Compound; Symmetry; System; Functional; Remark; Volume [Å³ per atom]; experiment
ordered Ta0.5Nb0.5WRu2Co4; No. 107; -; SevenNet-l3i5 (machine-learned potential); -; 12.9; -
AuPbSb; No. 216; -; hybrid DFT (HSE06); -; 27.3; -
HfPtCuIn; F-43m; -; DFT (r2SCAN); -; 16.9; -
ordered LaScHf0.5Zr0.5Pt2; No. 21; -; AM05; -; 22.3; -
ordered AgCdIn0.5Ga0.5; No. 6; under biaxial strain of +3.6% in the (001) plane; DFT-PBEsol; -; 20.1; -
YHI2; No. 194; -; r2SCAN+D3(BJ); -; 26.6; -
Mn3Ge; No. 221; 120° spin structure; DFT (LDA); -; 11.6; -
UPd2Ge2; No. 139; -; PET-OMat-S (machine-learned potential); not the ground state; 18.4; -
MoS2; P-6m2; -1.5% biaxial strain in the (0001) plane; PET-OMat-S+D3(BJ) (machine-learned potential); -; 17.5; unstrained MoS2 (R3m): volume 17.73 Å³/atom (diffraction)
La5Nb2O12; No. 12; -; DFT-PBEsol; -; 15.3; -
rocksalt gallium(III) nitride; No. 225; -; r2SCAN+rVV10; -; 9.3; GaN (P63mc): volume 11.52 Å³/atom (diffraction)
NiCo6Ge; P-6m2; -; DFT-PBEsol; -; 10.7; -